Q: What does HISS give for Nb₅Si (Cmmm)?
A: The average DOS within approximately ±0.4 eV of the Fermi level is 0.544 states/eV per atom.

Q: What does rev-vdW-DF2 give for FeTaSe₃ (P2₁/m) (remark: not the ground state)?
A: The average DOS within approximately ±0.4 eV of the Fermi level is 0.630 states/eV per atom, the spin polarization ratio near the Fermi energy is -29.13 % and the largest atomic spin magnetic moment is 2.357 μB.

Task: estimate the DFT (PBEsol) result for L12 Pt3Sn (Pm-3m).
Answer: average DOS within approximately ±0.4 eV of the Fermi level 0.338 states/eV per atom

Q: What does r²SCAN+D3(BJ) give for Ti₈CuAgZn₂ (I4/mmm)?
A: The average DOS within approximately ±0.4 eV of the Fermi level is 0.732 states/eV per atom and the mixing enthalpy with respect to P4/mmm Ti₄AgZn and P4/mmm Ti₄CuZn is 13.50 meV per atom.

Q: What does BEEF-vdW give for Ba4Pt2ZnCuSb4 (Imm2)?
A: The average DOS within approximately ±0.4 eV of the Fermi level is 0.256 states/eV per atom.

Q: What does r²SCAN+SOC give for Ta₄Nb₄NiPd₃ (I4mm) (external pressure of 3 GPa)?
A: The average DOS within approximately ±0.4 eV of the Fermi level is 0.746 states/eV per atom.

Q: What does vdW-DF3-opt2 give for Sc6Sn2SiTe3 (C2/m) (at 2 GPa)?
A: The average DOS within approximately ±0.4 eV of the Fermi level is 0.316 states/eV per atom.

Q: What does hybrid DFT (HSE06) give for Pt₂Rh₃Au₄ (Fmm2) (remark: doubtful)?
A: The average DOS within approximately ±0.4 eV of the Fermi level is 0.524 states/eV per atom and the mixing enthalpy with respect to I4/mmm Pt₅Au₄ and I4/mmm Rh₅Au₄ is -53.24 meV per atom.

Q: What does DFT (LDA) give for IrCoGe₄ (P4/mmm)?
A: The average DOS within approximately ±0.4 eV of the Fermi level is 0.444 states/eV per atom.

Q: What does hybrid DFT (HSE06) give for Y₂ScRh₃Ni₃In₃ (Imm2)?
A: The average DOS within approximately ±0.4 eV of the Fermi level is 0.448 states/eV per atom.

Task: estimate the revTPSS result for ZrSc₃Au₄ (I4mm).
Answer: average DOS within approximately ±0.4 eV of the Fermi level 0.981 states/eV per atom

Task: estimate the BLYP result for HfTaV₂Ge₂ (P4mm).
Answer: average DOS within approximately ±0.4 eV of the Fermi level 0.485 states/eV per atom

Task: estimate the BEEF-vdW result for Hf₃NbPd₈ (Immm).
Answer: average DOS within approximately ±0.4 eV of the Fermi level 0.547 states/eV per atom

Task: estimate the DFT (PBEsol) result for SrMnRhAs₂ (F222).
Answer: average DOS within approximately ±0.4 eV of the Fermi level 0.586 states/eV per atom, Voigt–Reuss–Hill shear modulus 31.82 GPa, Hill-averaged Young's modulus 83.58 GPa, largest atomic spin magnetic moment 2.249 μB, isotropic Poisson ratio (VRH) 0.313 and polycrystalline longitudinal sound velocity 4.115 km s⁻¹

Task: estimate the DFT (PBEsol) result for HfMoSn2S8 (C2/m) (+0.75% biaxial strain in the (010) plane).
Answer: average DOS within approximately ±0.4 eV of the Fermi level 0.451 states/eV per atom, E(ε) − E(0) 0.609 meV per atom and average in-plane stress (tensile positive) 0.595 GPa

Task: estimate the hybrid DFT (HSE06) result for LaTa₂Ru₃ (P4/mmm).
Answer: average DOS within approximately ±0.4 eV of the Fermi level 0.449 states/eV per atom and ω_max(Γ) of the simulation cell 248.8 cm⁻¹

Task: estimate the BEEF-vdW result for VTaC₂ (P4mm).
Answer: average DOS within approximately ±0.4 eV of the Fermi level 0.496 states/eV per atom

Task: estimate the DFT (PBEsol) result for MgYTeSe (Cm).
Answer: average DOS within approximately ±0.4 eV of the Fermi level 0.467 states/eV per atom and ω_max(Γ) of the simulation cell 221.5 cm⁻¹

Q: What does DFT (PBEsol) give for La₂FeMo₃C₄ (C222)?
A: The average DOS within approximately ±0.4 eV of the Fermi level is 0.684 states/eV per atom and the ω_max(Γ) of the simulation cell is 552.3 cm⁻¹.

Q: What does hybrid DFT (HSE06) give for Zr2Au (C2/m) (remark: doubtful: this method may have relaxed the cell to another structure than the given one)?
A: The average DOS within approximately ±0.4 eV of the Fermi level is 0.402 states/eV per atom.

Task: estimate the BEEF-vdW result for Cr₂W (Fmmm).
Answer: average DOS within approximately ±0.4 eV of the Fermi level 0.750 states/eV per atom

Q: What does r²SCAN+rVV10 give for Ce2Co2Si3Ge3 (C2)?
A: The average DOS within approximately ±0.4 eV of the Fermi level is 1.384 states/eV per atom and the mixing enthalpy with respect to I4mm CeCoGe₃ and I4mm CeCoSi₃ is 5.446 meV per atom.

Task: estimate the optB86b-vdW result for Ti₃GeTe₈ (P2).
Answer: average DOS within approximately ±0.4 eV of the Fermi level 0.646 states/eV per atom

Q: What does HSE03 give for SmNi2P2 (Fmmm) (+2% biaxial strain in the (001) plane)?
A: The average DOS within approximately ±0.4 eV of the Fermi level is 0.423 states/eV per atom and the largest atomic spin magnetic moment is 5.199 μB.

Task: estimate the DFT (PBEsol) result for Ti₄NiZn (P4/mmm).
Answer: average DOS within approximately ±0.4 eV of the Fermi level 0.846 states/eV per atom

Q: What does LDA (VWN) give for MnNi₃ (R3̄m)?
A: The average DOS within approximately ±0.4 eV of the Fermi level is 1.287 states/eV per atom, the spin polarization ratio near the Fermi energy is 19.59 % and the largest atomic spin magnetic moment is 2.981 μB.
Experimentally, MnNi3 (alloy, Pm-3m) has an ordered moment of 3.2 μB (for Mn, Neutron diffraction).

Q: What does r²SCAN+rVV10 give for MgMn₂Au₂Sn (Imm2) (remark: not the ground state)?
A: The average DOS within approximately ±0.4 eV of the Fermi level is 0.458 states/eV per atom, the spin polarization ratio near the Fermi energy is -39.14 % and the largest atomic spin magnetic moment is 4.136 μB.

Q: What does HSEsol give for 4Hb-TaS₂ (P6₃/mmc) (biaxial ε_∥ = +1%, (0001) plane)?
A: The average DOS within approximately ±0.4 eV of the Fermi level is 0.446 states/eV per atom.

Task: estimate the DFT (r2SCAN) result for PdPt₅Ge₃ (Amm2).
Answer: average DOS within approximately ±0.4 eV of the Fermi level 0.224 states/eV per atom and ω_max(Γ) of the simulation cell 252.5 cm⁻¹

Task: estimate the hybrid DFT (HSE06) result for W₂Ni₄Al₃Ge₃ (I4/mmm).
Answer: average DOS within approximately ±0.4 eV of the Fermi level 0.426 states/eV per atom

Task: estimate the OFR2 result for Ti2CoN (Cmcm).
Answer: average DOS within approximately ±0.4 eV of the Fermi level 0.836 states/eV per atom

Q: What does r²SCAN+rVV10 give for NbSnPt₂Se₈ (P2/m)?
A: The average DOS within approximately ±0.4 eV of the Fermi level is 0.272 states/eV per atom.